Formula	Symmetry	Case	lab value	Theory	Remark	Result
Ba2 La4 O2 Sb3	I4/mmm, no. 139	-	-	MACE-MPA-0 (machine-learned potential)	-	bulk elastic modulus 43 GPa
brownmillerite-type Ca2Al2O5	-	Pd_Ca, 12.5% Pd doping	-	HISS	-	computed largest Eg near the Fermi energy 3.870 eV; computed highest occupied to lowest unoccupied eigenvalue gap 3.870 eV; net spin magnetic moment per cell 2 μ_B; largest on-site spin moment 1.455 μ_B
Y2NiIn	-	(110) film, about 7 Å thick (on the ordered crystal's own axes), with Al for the outermost In	-	r²SCAN	-	WF 3.35 eV
palmierite-type Ba3Nb2O8	R-3m	Bi substituting for Nb, 1 in 4	-	HSE	-	substitution energy 8.27 eV
Ga8 S2 Se3 Te3	Cm, no. 8	Cd_Ga (site 4 of 8), 1 of 16 replaced	-	PET-OMAD-S+D3(BJ) (machine-learned potential)	-	substitution energy 0.44 eV
LaLuCu2O2Se2	P4mm	Sb substituting for Se (site 2 of 2), 1 in 8	-	r2SCAN+D3(BJ)	-	computed largest Eg near the Fermi energy 1.146 eV; computed highest occupied to lowest unoccupied eigenvalue gap 0.000 eV
(110) In1 Ru4 Sc5 surface	P4/mmm, no. 123	6.8 Å thick film	-	r²SCAN	-	WF 4.19 eV
D022 NbAl3	-	Hg_Al (site 2 of 2), 1 of 27 replaced	-	r2SCAN+D3(BJ)	-	electronic density of states near the Fermi level (within about 0.4 eV) 0.209 states/eV per atom
Al6 As5 Se1	C2/m, no. 12	-	-	MACE-MPA-0 (machine-learned potential)	-	V/N 18.5 A^3/atom
NiTl2OsO6	Fm-3m	neutral Tl vacancy, 40-atom cell, from the pure elements	-	SOGGA	not the ground state; doubtful: it includes the strain energy of another functional's geometry	formation enthalpy 1.80 eV
Ge1 Pd1 Pt2	Fmmm, no. 69	Cu_Pt (13-fold site), 1 of 16 replaced	-	HISS	-	electronic density of states near the Fermi level (within about 0.4 eV) 0.197 states/eV per atom
Cl2 Hf1 S2	-	free-standing 2D crystal	-	WC	-	electron affinity 4.36 eV
Pd6 Sr1 Ti1	P4/mmm, no. 123	neutral V_Pd (next to 8 Pd and 4 Sr), 32-site supercell	-	TM	-	electronic density of states near the Fermi level (within about 0.4 eV) 0.611 states/eV per atom
Au1 In4 Ir1 Sr2	Amm2, no. 38	neutral V_In (12-fold site), 32-atom host supercell, chemical potentials taken from the elemental phases	-	optPBE-vdW	doubtful: it includes the strain energy of another functional's geometry	formation enthalpy 1.37 eV
Sr2ZrTaO6	Fm-3m	-	-	HSE	-	bulk elastic modulus 183 GPa
Sm1 Tl3	Pm-3m, no. 221	-	volume 26.16 Å³/atom (diffraction)	GGA-PBEsol	-	V/N 26.8 A^3/atom
Ni2Zn2Ge	P-3m1	(10-10) surface, 6.8 Å film	-	r2SCAN+rVV10	-	WF 4.51 eV
Cr6 La1 S8	R-3, no. 148	-	-	HSE	-	electronic density of states near the Fermi level (within about 0.4 eV) 0.278 states/eV per atom
Mg1 Sn1 Zr6	P-6m2, no. 187	neutral V_Zr (site 1 of 2), 24-atom host supercell, chemical potentials taken from the elemental phases	-	MACE-MPA-0 (machine-learned potential)	-	formation enthalpy 1.81 eV
Ba2SrCaTe4	P2/m	Sb substituting for Te (next to 3 Ba, 2 Ca and 1 Sr), 1 in 16	-	GGA-PBEsol	doubtful: the moment doesn't fit the electron count, so bands are partly filled on this k-mesh	net spin magnetic moment per cell 0.834 μ_B; largest on-site spin moment 0.356 μ_B
(10-10) Al1 Ca1 Cu2 surface	P6_3/mmc, no. 194	7.3 Å thick film	-	r²SCAN	-	mean distance to the closest neighbouring atom 2.589 Å; vertical distance between the film's topmost and bottommost nuclei 5.634 Å; shortest interatomic contact 2.460 Å
BaAu2Si	I41/amd	(110) surface, 5.6 Å film	-	r²SCAN	-	γ_surf 0.71 J m-2
Al3 As6 In4 Sb1	Cm, no. 8	neutral V_In (site 1 of 4), 42-site supercell	-	GGA-PBEsol	-	computed highest occupied to lowest unoccupied eigenvalue gap 0.000 eV
B2 RuAl	Pm-3m, no. 221	Zr_Al, 1 of 16 replaced	-	vdW-DF3-opt2	-	substitution energy -0.16 eV
Pt1 S4 Ti1	P-3m1, no. 164	-	-	r2SCAN+D3(BJ)	-	cell parameter a 3.482 Å; cell parameter along the c axis 21.89 Å
(100) Au2 Ga1 La1 Sn1 surface	P4/nmm, no. 129	4.5 Å thick film	-	HISS+SOC	-	computed band gap 0.00 eV
Cr3 N8 Ti5	P4mm, no. 99	C_N (site 7 of 8), 6.25% C doping	-	HSE	-	net spin magnetic moment per cell 14.86 μ_B; largest on-site spin moment 2.490 μ_B
Se10 Sn2 Ti1 Zr2	P3m1, no. 156	neutral Ti_Zr (site 2 of 2), 45-atom host supercell, chemical potentials taken from the elemental phases	-	rVV10	-	formation enthalpy 0.90 eV
Ir4 La1 Mo11	P1, no. 1	dopants far apart	-	HSE12s	doubtful: it includes the strain energy of another functional's geometry	E(pair) − E(isolated defects) -0.954 eV
(100) O2 Sn1 surface	Pnma, no. 62	9.2 Å thick film	-	r2SCAN+D3(BJ)	doubtful: it includes the strain energy of another functional's geometry	γ_surf 1.11 J m-2
(100) Cd1 S1 Se1 Zn1 surface	Pmn2_1, no. 31	14.2 Å thick film	-	HISS	-	electron affinity 3.76 eV
CaSn2Br6	C2/m	-	-	r2SCAN-L	-	CBM effective mass 0.56 m_e